Computed values

the study of a defect (r2SCAN, against HSE06's band edges) gives Ga on Ge's site in AgInGeS4 [I-4] a ΔH$_f$ of the defect at E$_F$ = E$_{VBM}$ + E$_g$/2 in its most favorable growth limit of 0.51 eV.

r2SCAN meta-GGA gives Ti$_2$FeAl$_3$ [P6$_3$/mmc, hexagonal] a bulk modulus B$_0$ of 126 GPa.

r2SCAN+U gives NiWO$_4$ [P-42$_1$m, tetragonal] a largest site-resolved magnetic moment of 1.68 μ_B, a magnetic polarization J of 0.00 T and a lowest energy among non-FM spin configurations, referenced to FM of -1 meV per magnetic atom. In the lab, NiWO4 (P2/c) shows an ordered moment of 2.25 μB (for Ni, by neutron diffraction, on a single crystal).

r2SCAN meta-GGA predicts that B$_{15}$C$_{24}$N$_{13}$ [P-6, hexagonal] has a shear modulus G of 98 GPa and an E of 236 GPa.